Calculated properties

With MS-PBEl, we obtain for orthorhombic Mg3P2O8 (Cmce) (lattice parameters set to Mg3V2O8 values) a theoretical minimum direct band gap of 5.037 eV.

With r2SCAN+rVV10, we obtain for rhombohedral Pb2AlTaO6 (R-3) a theoretical minimum direct band gap of 3.611 eV.

With r2SCAN+rVV10, we obtain for Pb3STe2 (P-3m1) a theoretical minimum direct band gap of 0.893 eV.

Calculations on triclinic C8H6BrN3O2 (P-1) ((001)-plane biaxial strain: +1.2%) with DD-r2SCANH yield a theoretical minimum direct band gap of 5.552 eV.

With HSE, we obtain for trigonal CsRbCdFeH6 (P3m1) (lattice parameters set to CsRbMgFeH6 values) a theoretical minimum direct band gap of 3.660 eV, a G_VRH of 13.90 GPa, a modulus of elasticity (Hill average) of 35.98 GPa, a c11 of 38.03 GPa, a c12 of 16.00 GPa and a c13 of 4.33 GPa.

Calculations on rhombohedral CsKInBi (R3m) (1 GPa) with HSE yield a theoretical minimum direct band gap of 1.049 eV and a hole effective mass (harmonic mean over directions) of 0.581 m_e.

With evGW0@r2SCAN, we obtain for Rb2CaMgSb2 (P-4m2) (+1% uniaxial strain along [001], other dimensions held) a theoretical minimum direct band gap of 2.224 eV.

Experiment gives YAl3B4O12 (R32) at ambient pressure an optical gap of 7.5 eV (ultraviolet transmission cutoff). With DD-r2SCANH, we obtain for rhombohedral YAl3B4O12 (R32) (16 GPa) a theoretical minimum direct band gap of 9.361 eV.